First-principles data

r2SCAN run on V5Mo (space group C2/m) finished: a = 9.022 Å, unit cell dimension b = 4.254 Å, lattice parameter c = 5.214 Å, D_calc = 7.121 g/cm3, ⟨d_NN⟩ = 2.574 Å, β (conventional cell) = 125.2 °
PBEsol run on BaMgPt2In (space group F222) (remark: doubtful: the k-mesh, or the interpolation on it, may be too coarse) finished: a = 6.177 Å, unit cell dimension b = 6.190 Å
r2SCAN run on BaYCuSe3 (space group Cmcm) finished: a = 4.168 Å, unit cell dimension b = 14.03 Å, lattice parameter c = 10.65 Å, D_calc = 5.618 g/cm3, ⟨d_NN⟩ = 2.660 Å, shortest Se–X distance (X in the first shell) = 2.453 Å
r2SCAN run on V-Ni compound V4Ni (space group C2/m), -1.5% (001) biaxial strain finished: a = 11.81 Å, unit cell dimension b = 4.218 Å, lattice parameter c = 2.508 Å, D_calc = 7.022 g/cm3, ⟨d_NN⟩ = 2.448 Å, shortest Ni–X distance (X in the first shell) = 2.508 Å
r2SCAN run on ordered SnS1.5Se0.5 (space group Ima2), -1% (001) biaxial strain finished: a = 7.457 Å, unit cell dimension b = 10.44 Å, lattice parameter c = 7.456 Å, D_calc = 4.721 g/cm3, ⟨d_NN⟩ = 2.592 Å, shortest S–X distance (X in the first shell) = 2.573 Å
r²SCAN+rVV10 run on SnGe3Se3Te (space group Pm) finished: a = 4.725 Å, unit cell dimension b = 3.948 Å, lattice parameter c = 11.13 Å, D_calc = 5.608 g/cm3, ⟨d_NN⟩ = 2.618 Å, β (conventional cell) = 90.45 °
r2SCAN run on In2GaP2As (space group I-4m2) finished: a = 4.105 Å, lattice parameter c = 17.56 Å, D_calc = 4.897 g/cm3, ⟨d_NN⟩ = 2.492 Å, shortest P–X distance (X in the first shell) = 2.417 Å, d_max from P to its first coordination shell = 2.550 Å
r2SCAN run on Hf-Pd compound HfPd5 (space group Cmmm) finished: a = 3.998 Å, unit cell dimension b = 11.71 Å, lattice parameter c = 3.989 Å, D_calc = 12.64 g/cm3, ⟨d_NN⟩ = 2.773 Å
r2SCAN run on Ru-In compound RuIn3 (space group P4_2/mnm) finished: a = 7.022 Å, lattice parameter c = 7.298 Å, D_calc = 8.224 g/cm3, ⟨d_NN⟩ = 2.669 Å [observed: a = 7.003, c = 7.247 Å (diffraction)]
r²SCAN+D3(BJ) run on HfNBr (space group Pmmn) finished: a = 3.550 Å, unit cell dimension b = 4.089 Å, lattice parameter c = 8.641 Å, D_calc = 7.213 g/cm3, ⟨d_NN⟩ = 2.320 Å [observed: a = 3.561, b = 4.117, c = 8.644 Å (diffraction, on the paper's own axes)]
PBEsol run on Ga3NAs2 (space group P3m1) finished: a = 3.743 Å, lattice parameter c = 9.256 Å, D_calc = 5.517 g/cm3, ⟨d_NN⟩ = 2.201 Å, shortest As–X distance (X in the first shell) = 2.363 Å, d_max from As to its first coordination shell = 2.451 Å
PBEsol run on K2NaSbO4 (space group I-4) finished: a = 6.136 Å, lattice parameter c = 7.793 Å, D_calc = 3.248 g/cm3, ⟨d_NN⟩ = 2.164 Å
r2SCAN run on AlBP2 (space group R3m), -1% uniaxial strain along [0001] finished: a = 3.533 Å, lattice parameter c = 17.65 Å, D_calc = 2.604 g/cm3, ⟨d_NN⟩ = 2.077 Å, shortest Al–X distance (X in the first shell) = 2.258 Å, d_max from Al to its first coordination shell = 2.347 Å
r2SCAN run on Ba-Ca-Ag-Sn compound BaCaAg2Sn2 (space group Imm2), -0.75% (100) biaxial strain finished: a = 4.945 Å, unit cell dimension b = 7.888 Å, lattice parameter c = 8.404 Å, D_calc = 6.389 g/cm3, ⟨d_NN⟩ = 2.996 Å, shortest Sn–X distance (X in the first shell) = 2.839 Å
r2SCAN run on NiB4 (space group R-3m), -1% biaxial strain in the (0001) plane finished: a = 2.874 Å, lattice parameter c = 15.05 Å, D_calc = 4.717 g/cm3, ⟨d_NN⟩ = 1.755 Å, shortest B–X distance (X in the first shell) = 1.673 Å, d_max from B to its first coordination shell = 2.086 Å
r2SCAN run on B2 PdIn finished: a = 3.272 Å, D_calc = 10.49 g/cm3, ⟨d_NN⟩ = 2.834 Å, mean separation ⟨d⟩ between palladium and its 8 closest neighbors = 2.834 Å [observed: a = 3.22 Å (CsCl type)]